compound & space group & theory & remark & result & experimental value \\
\hline
LiO3 & Imm2, no. 44 & r2SCAN+rVV10 & - & bulk modulus 48 GPa & - \\
Mn4FeIr & P4/mmm, no. 123 & r²SCAN & - & largest atomic moment 3.70 μB; magnetisation 0.19 T; size of the spin polarisation at Fermi level 55 %; lead of parallel spins over the best other order -190 meV per magnetic atom & - \\
ScUO3 & Pnma, no. 62 & r2SCAN+U & - & formation energy -3.58 eV/atom & - \\
Na2HgGa & F-43m, no. 216 & r²SCAN & - & density 6.09 g/cm³; energy above competing phases 66 meV/atom; cohesive energy 1.52 eV/atom; states at Fermi level 0.33 per eV per atom & - \\
Fe3Zn & Pm-3m, no. 221 & GGA-PBE & - & density 7.93 g/cm³; energy above competing phases 42 meV/atom; cohesive energy 3.93 eV/atom; states at Fermi level 0.71 per eV per atom & - \\
RbCrF3 & P4/mbm, no. 127 & r2SCAN+U & - & net magnetic moment 0.00 μB/atom & - \\
ScMn2Si2 & I4/mmm, no. 139 & r²SCAN & - & volume 14.7 Å³/atom & - \\
Ba2SnTe3 & P-3m1, no. 164 & r2SCAN+rVV10 & - & net magnetic moment 0.00 μB/atom & - \\
Li2NiPtO4 & P2/m, no. 10 & r2SCAN+U & - & density 7.37 g/cm³; energy above competing phases 25 meV/atom & - \\
CuBr & P63/mmc, no. 194 & HSE06 & - & calculated band gap 2.09 eV & CuBr (zincblende, F-43m): band gap = 3.0 eV (direct, approximate) \\
NiI2 & P-3m1, no. 164 & r2SCAN+rVV10 & - & formation energy -0.34 eV/atom & NiI2 (R-3m): formation enthalpy = -96.65 kJ/mol (298 K) \\
TlSmTe2 & R-3m, no. 166 & HSE06 & 4f levels left out & calculated least direct gap 1.84 eV & - \\
PF3 & Pnma & HSE06 & - & calculated least direct gap 7.28 eV & - \\
GdCu4In & F-43m, no. 216 & r²SCAN & - & formation energy -0.28 eV/atom & - \\
BeAl2O4 & P-3m1, no. 164 & r²SCAN & - & volume 8.2 Å³/atom & BeAl2O4 (Pnma): volume = 8.14 Å³/atom (diffraction) \\
filled skutterudite LaRh4P12 & - & GGA-PBE & - & formation energy -0.67 eV/atom & - \\